Computed values

- Pb₂Sn₂S₃Te in Pmm2, #25, ε_[100] = -3.6%, uniaxial: BEEF-vdW strain energy per atom 6.084 meV per atom, stress along the uniaxial loading direction (positive for tension) -1.786 GPa
- UNi₂P₂ in I4/mmm, #139: rev-vdW-DF2 (remark: doubtful: the average over energy may be far from the value at the Fermi level itself, and can even change the other way) density of states N(E) averaged over approximately EF ± 0.2 eV 1.272 states/eV per atom
- MoVTe₄ in P3̄m1, #164, +2% (0001) biaxial strain: r²SCAN+rVV10 unit-cell parameter a 3.649 Å, c-axis lattice parameter 27.74 Å, mass per unit volume 6.826 g/cm³, average nearest-neighbor distance 2.732 Å, shortest Mo–neighbor distance in the first coordination shell 2.745 Å, longest Mo–X distance (X = first-shell neighbor) 2.745 Å
- Na₂Ag₂GeSn in P6̄m2, #187: PBEsol+SOC density of states N(E) averaged over approximately EF ± 0.2 eV 0.375 states/eV per atom
- wurtzite BP in P6₃mc, #186, +6.75% shear, axes [11̄00] and [112̄0]: mBEEF electron effective mass 0.32 m₀; vs expt.: unstrained BP (zincblende, F-43m): electron mass = 0.67 m_e (300 K)
- ordered Cs₀.₇₅Na₀.₂₅Te in Immm, #71, +1.6% [001] uniaxial strain, lateral dimensions fixed: r²SCAN computed energy band gap 0.5 eV
- VCu₈ in I4/mmm, #139, ε_[001] = +1.5%, uniaxial: SevenNet-0 (machine-learned potential) (remark: not the ground state) strain energy per atom 0.556 meV per atom, stress along the uniaxial loading direction (positive for tension) 1.016 GPa
- hP12-WB₂: r²SCAN computed energy band gap 0.0 eV; vs expt.: band gap = 0 eV (metallic, no gap)
- MgY₂ in I4/mmm, #139: r²SCAN B0 41 GPa
- C₆H₄BrNO₃ in P2₁/c, #14, at 2 GPa: rVV10 (remark: doubtful) directionally averaged hole effective mass (harmonic mean) 1.062 m₀
- Mo₂Pt₃ in P3m1, #156, at 12 GPa: LAK density of states N(E) averaged over approximately EF ± 0.2 eV 0.780 states/eV per atom
- Ti₃S₄Te₂ in P3̄m1, #164, -2.25% (0001) biaxial strain: mBEEF density of states N(E) averaged over approximately EF ± 0.2 eV 0.369 states/eV per atom
- InSe2 in P1: r²SCAN B0 17 GPa
- AgAlTe₂ in Pna2₁, #33: GGA-PBEsol average volume per atom 30 Å^3/atom; vs expt.: AgAlTe2 (I-42d): volume = 29.31 Å³/atom (diffraction)
- TiAu2Al in P4/mmm: HSE formation enthalpy -0.4 eV per atom
- Sr₂CoGe in R3m, #160, ε_[0001] = +2%, uniaxial: r²SCAN density of states N(E) averaged over approximately EF ± 0.2 eV 0.990 states/eV per atom, strain energy per atom 1.532 meV per atom, stress along the uniaxial loading direction (positive for tension) 0.802 GPa
- Cd3SeTe2 in P-3m1, on the lattice of Sn3SeTe2: GGA-PBEsol density of states N(E) averaged over approximately EF ± 0.4 eV 0.402 states/eV per atom
- Pb₂ZrSnO₆ in Pmm2, #25, +2% (001) biaxial strain: SevenNet-l3i5+D3(BJ) (machine-learned potential) strain energy per atom 8.820 meV per atom, ⟨σ∥⟩ (tension positive) 4.784 GPa
- brookite TiO₂, +6.75% shear, axes [010] and [001]: r²SCAN electron effective mass 1.97 m₀; vs expt.: unstrained TiO2 (anatase, I41/amd): electron mass = 1 m_e (single crystal)
- Ni₃Au in I4/mmm, #139: HSE12s (remark: doubtful: the run may have ended in a false, metastable or unconverged electronic or spin state) density of states N(E) averaged over approximately EF ± 0.2 eV 0.396 states/eV per atom, spin polarization near EF -51.84 %, highest spin moment of any atom 1.142 μB
- Sc₃AlIn₂F₁₄ in Imm2, #44: r²SCAN directionally averaged hole effective mass (harmonic mean) 2.857 m₀, median optical transition energy 8.874 eV
- U₂Hf in P6/mmm, #191: GGA-PBEsol unit-cell parameter a 4.857 Å, c-axis lattice parameter 2.875 Å, mass per unit volume 18.50 g/cm³, average nearest-neighbor distance 2.828 Å
- Cd₄Pd₂GaAl in P6̄m2, #187, +2.4% biaxial (0001) strain at constant perpendicular cell length: r²SCAN+rVV10 density of states N(E) averaged over approximately EF ± 0.2 eV 0.234 states/eV per atom
- Sb₂STe₂ in C2/m, #12: mBEEF (remark: doubtful: it includes the strain energy of another functional's geometry) formation enthalpy 0.0 eV per atom